Ti3V3GaGe (R3) by PBEsol -> density of states within about 0.2 eV of the Fermi level 1.664 states/eV per atom
ZrMoS₄ (P6̄m2, hexagonal) by r2SCAN+rVV10 (remark: doubtful) -> density of states within about 0.2 eV of the Fermi level 0.152 states/eV per atom
NbMo (Cmmm), -3% biaxial strain in the (001) plane by LDA -> density of states within about 0.2 eV of the Fermi level 0.582 states/eV per atom, mean Fermi velocity 8.021 10⁵ m/s, energy relative to the unstrained cell 34.65 meV/atom, mean in-plane stress, positive in tension -11.58 GPa
Ca₂AgSn (Amm2, orthorhombic) by LAK (remark: doubtful: the k-mesh, or the interpolation on it, may be too coarse) -> density of states within about 0.2 eV of the Fermi level 0.461 states/eV per atom, mean Fermi velocity 4.806 10⁵ m/s
Ba₂RuTaO₆ (Fm3̄m, cubic) by WC -> density of states within about 0.2 eV of the Fermi level 0.365 states/eV per atom, spin polarisation near the Fermi level -69.77 %, largest spin moment on one atom 0.626 μB
Mg₃B₅C (Amm2, orthorhombic), +1.2% equibiaxial strain in (010) by AM05 -> density of states within about 0.2 eV of the Fermi level 0.160 states/eV per atom
Mn₃Fe₃Sn₂ (P6̄m2, hexagonal), -1.5% equibiaxial strain in (0001) by AM05 -> density of states within about 0.2 eV of the Fermi level 0.962 states/eV per atom, spin polarisation near the Fermi level 9.51 %, largest spin moment on one atom 2.048 μB
TaNb4N5 (Amm2), +2.25% biaxial strain in the (001) plane by TPSS -> density of states within about 0.2 eV of the Fermi level 0.068 states/eV per atom
TiPS₃ (R3̄, rhombohedral) by LDA -> density of states within about 0.2 eV of the Fermi level 0.597 states/eV per atom, largest spin moment on one atom 0.005 μB
Sc3LuN (Pm-3m), on the lattice of Sc3InN by WC -> density of states within about 0.2 eV of the Fermi level 1.401 states/eV per atom
IrCo₃ (Cmc2₁, orthorhombic), +1.6% equibiaxial strain in (001) by PBE -> density of states within about 0.2 eV of the Fermi level 1.109 states/eV per atom, spin polarisation near the Fermi level -29.39 %, largest spin moment on one atom 1.780 μB, energy relative to the unstrained cell 7.495 meV/atom, mean in-plane stress, positive in tension 6.491 GPa
ZrTaTe4 (P-3m1), +1.5% uniaxial strain along [11-20] by r2SCAN+rVV10 -> density of states within about 0.2 eV of the Fermi level 0.525 states/eV per atom
SnSi₇ (Amm2, orthorhombic), lattice fixed to that of GeSi₇ by vdW-DF-C09 -> density of states within about 0.2 eV of the Fermi level 0.031 states/eV per atom
TiCo₂Be (Fm3̄m, cubic), +2.25% equibiaxial strain in (110) by r2SCAN (remark: doubtful) -> density of states within about 0.2 eV of the Fermi level 0.127 states/eV per atom
Ti₅Nb (Pmm2, orthorhombic) by PBEsol -> density of states within about 0.2 eV of the Fermi level 1.198 states/eV per atom
2H-TaS₂ by LDA -> density of states within about 0.2 eV of the Fermi level 0.753 states/eV per atom
TiNbCN (P4/mmm) by LDA (VWN) -> density of states within about 0.2 eV of the Fermi level 0.388 states/eV per atom, mean Fermi velocity 7.075 10⁵ m/s
PdCd₃ (Pm3̄m, cubic) by PW91 -> density of states within about 0.2 eV of the Fermi level 0.321 states/eV per atom, mean Fermi velocity 11.96 10⁵ m/s
Ti₄Hf₂CN (P3̄m1, trigonal) by PBE -> density of states within about 0.2 eV of the Fermi level 0.806 states/eV per atom
AgIn (P4/mmm), -1% biaxial strain in the (100) plane by LDA -> density of states within about 0.2 eV of the Fermi level 0.335 states/eV per atom, mean Fermi velocity 11.96 10⁵ m/s
CuS (P4₂/mmc, tetragonal), pressurized to 5 GPa by PBE+D3(BJ) -> density of states within about 0.2 eV of the Fermi level 0.381 states/eV per atom, mean Fermi velocity 6.335 10⁵ m/s
NaYPb₂O₆ (P4/mmm, tetragonal), pressurized to 4 GPa by PBE (remark: doubtful) -> density of states within about 0.2 eV of the Fermi level 0.043 states/eV per atom
HfTaC₂ (P4/mmm, tetragonal), lattice fixed to that of TiTaC₂ by PBE -> density of states within about 0.2 eV of the Fermi level 0.253 states/eV per atom, mean Fermi velocity 8.184 10⁵ m/s, shear modulus (Hill average) 264.5 GPa, Young's modulus (Hill average) 653.1 GPa, elastic constant C11 735.5 GPa, elastic constant C12 326.5 GPa [measured: unstrained HfTaC2 (alloy, Fm-3m): Young's modulus = 559.3 GPa]
VO2 (P42/mnm), on the lattice of NbO2 by PBE -> density of states within about 0.2 eV of the Fermi level 0.647 states/eV per atom, spin polarisation near the Fermi level 99.78 %, largest spin moment on one atom 1.098 μB
NbTa (P4/mmm) by PBE -> density of states within about 0.2 eV of the Fermi level 1.205 states/eV per atom
PtCoNi2Si4 (Pm), on the lattice of PtPdNi2Si4 by LDA -> density of states within about 0.2 eV of the Fermi level 0.315 states/eV per atom
rutile-type WO₂ by LDA -> density of states within about 0.2 eV of the Fermi level 0.309 states/eV per atom
GeSSe (P3m1, trigonal) by optB86b-vdW -> density of states within about 0.2 eV of the Fermi level 0.218 states/eV per atom
TaNbP2 (Pmm2), +3.6% shear strain between [001] and [010] by rev-vdW-DF2 -> density of states within about 0.2 eV of the Fermi level 0.203 states/eV per atom, energy relative to the unstrained cell 12.56 meV/atom, shear stress 6.966 GPa
V₆OsGe (Pm3̄, cubic), ε_[110] = +3%, uniaxial by revPBE -> density of states within about 0.2 eV of the Fermi level 0.869 states/eV per atom
Ga₂PSb (R3̄m, rhombohedral), lattice fixed to that of In₂PSb by WC -> density of states within about 0.2 eV of the Fermi level 0.545 states/eV per atom, mean Fermi velocity 7.768 10⁵ m/s
CdSn2ZnO4 (Pmm2) by r2SCAN -> density of states within about 0.2 eV of the Fermi level 0.104 states/eV per atom